DFT results

formula & symmetry & theory & volume [Å^3/atom] & experiment \\
\hline
zirconium oxide & Pbcn & SevenNet-l3i5 (machine-learned potential) & 12.9 & ZrO2 (P21/c): volume = 11.74 Å³/atom (diffraction) \\